* CrTiN2 (P4/mmm), on the lattice of CrZrN2: LDA calculated bandgap energy 0.00 eV
* SnCdP2 (R3m), -0.8% uniaxial strain parallel to [1-100]: PET-MAD-S 1.6 (machine-learned potential) mean atomic volume 25.7 A^3/atom
* VScBr6 (P-31m), -1% uniaxial strain parallel to [1-100]: rVV10 mean atomic volume 29.3 A^3/atom
* RuCo2NiSi8 (Cm), at 8 GPa: r2SCAN a-axis lattice constant 12.57 angstrom, length of lattice vector b 3.728 angstrom, length of lattice vector c 6.575 angstrom, D_calc 5.484 g/cm3, average nearest-neighbor distance 2.279 angstrom, min. Ru–1NN distance 2.373 angstrom
* ZnO, free-standing 2D crystal, strained +3% along both in-plane axes: PBEsol ionization potential 4.62 eV
* TiSn2Se3Te3 (P3m1): r²SCAN+rVV10 calculated bandgap energy 0.00 eV
* Zr3Si3P8 (P-6), at 5 GPa: PBEsol a-axis lattice constant 9.106 angstrom, length of lattice vector c 3.436 angstrom, D_calc 4.077 g/cm3, average nearest-neighbor distance 2.323 angstrom, min. P–1NN distance 2.203 angstrom, maximum first-shell P–neighbour separation r_max 2.729 angstrom
* CuSnO2 (P4mm): r2SCAN DOS within ~0.2 eV of EF 0.354 states/eV per atom, average vF 3.896 10⁵ m/s
* Ge5SiN8 (I-4), -2.4% biaxial strain in the (001) plane: PBEsol mean atomic volume 10.8 A^3/atom
* Ga2SbB3N6 (R3), external pressure of 3 GPa: rev-vdW-DF2 a-axis lattice constant 4.947 angstrom, length of lattice vector c 20.99 angstrom, D_calc 4.230 g/cm3, average nearest-neighbor distance 1.579 angstrom, average distance from the Sb site to its 3 nearest neighbors 2.172 angstrom
* Zn3PSb (Pmm2): MACE-MPA-0 (machine-learned potential) formation energy -0.02 eV atom⁻¹
* AlB3As4 (Imm2): GFN1-xTB (tight binding) (remark: doubtful: it relaxed to a cell whose proportions differ from the given one's by over 8%) DOS within ~0.2 eV of EF 0.190 states/eV per atom
* B2 MgY: PET-OMAD-S (machine-learned potential) mean atomic volume 26.5 A^3/atom [lab value: volume = 27.20 Å³/atom (diffraction)]
* 15R-ZnS, +0.5% uniaxial strain parallel to [1-100]: SevenNet-0 (machine-learned potential) mean atomic volume 20.3 A^3/atom [lab value: unstrained ZnS (15-layer polytype, R3m): volume = 19.85 Å³/atom (diffraction)]
* Nb5C6 (P63/mcm): MACE-MPA-0 (machine-learned potential) formation energy -0.14 eV atom⁻¹
* PtCo2Fe3 (P-3m1): MACE-MPA-0 (machine-learned potential) formation energy -0.06 eV atom⁻¹
* NiCoRuSi6 (I4mm), external pressure of 6 GPa: PBEsol mean atomic volume 13.0 A^3/atom
* VTaSe5 (Pm): PBE calculated bandgap energy 0.33 eV
* WCaO4 (I41/amd): HSE06@PBE calculated bandgap energy 6.21 eV
* fluorite TiO2: PBE formation energy -2.73 eV atom⁻¹ [lab value: TiO2 (phase not stated): formation enthalpy = -944 kJ/mol (298 K)]
* SnAlMn (P4/nmm): PBE DOS within ~0.2 eV of EF 0.482 states/eV per atom, spin polarization near EF 13.14 %, largest atomic spin magnetic moment 2.302 μB
* SnMgO2 (P4/nmm): r²SCAN+rVV10 mean atomic volume 16.9 A^3/atom
* Ni3Co3Pt2 (P4mm), constrained to the Fe2Co3Ni3 lattice: PBEsol DOS within ~0.2 eV of EF 1.149 states/eV per atom, spin polarization near EF -38.38 %, largest atomic spin magnetic moment 1.581 μB
* CoK3F6 (Fm-3m), biaxial ε∥ = +4.5%, (001) plane: rSCAN largest atomic spin magnetic moment 3.239 μB